compound & symmetry & case & functional & average volume per atom [A^3/atom] & experimental value \\
\hline
Mg$_2$SSe & P-4m2 & uniaxial strain ∥ [110]: +1% & vdW-DF2 & 26 & - \\
MgZnH$_3$F & Amm2 & - & DFT-r2SCAN & 10 & - \\
anatase-type ZrO$_2$ & I4$_1$/amd & uniaxial strain ∥ [001]: +1.5% & DFT-PBEsol & 14 & unstrained ZrO2 (P21/c): volume = 11.73 Å³/atom (298 K, diffraction) \\
α-PbF$_2$ & Pnma & under biaxial strain of +0.5% in the (010) plane & SevenNet-0 (machine-learned potential) & 17 & unstrained PbF2 (Pnma): volume = 15.91 Å³/atom (diffraction) \\
YTaO$_4$ & P2$_1$/c & - & DFT-r2SCAN & 13 & YTaO4 (P2/c): volume = 12.22 Å³/atom (diffraction) \\
TiWAl$_4$ & Amm2 & - & DFT-r2SCAN & 15 & - \\
Na$_3$Pb$_2$ & C2/m & - & DFT (LDA) & 28 & - \\
wurtzite AlP & P6$_3$mc & - & PBE+D3 & 21 & - \\
Bi3InS3Se3 & R3m & +1% biaxial strain in the (001) plane & PBE+D3(BJ) & 26 & - \\
Bi$_8$Te$_9$ & R-3m & under biaxial strain of +2% in the (0001) plane & r2SCAN+D3(BJ) & 35 & unstrained Bi8Te9 (R-3m): volume = 34.02 Å³/atom (diffraction) \\
Fe$_2$PtNi & Pmmm & under biaxial strain of +0.8% in the (010) plane & DFT-PBEsol & 12 & - \\
Pb$_2$HfSnO$_6$ & P4/mmm & 10 GPa & DFT-PBE & 13 & - \\
SnSi3C4 & P-43m & +1% uniaxial strain along [111] & GFN1-xTB (tight binding) & 12 & - \\
InAl$_4$GaN$_6$ & P3m1 & under biaxial strain of +1% in the (10-10) plane & DFT (LDA) & 11 & - \\
Cd$_2$Mn$_2$SeTe$_3$ & P3m1 & uniaxial strain ∥ [1-100]: +0.5% & DFT-PBE & 26 & - \\
Hf$_2$ZrNb$_3$N$_6$ & P3m1 & under biaxial strain of -1% in the (0001) plane & DFT (LDA) & 11 & - \\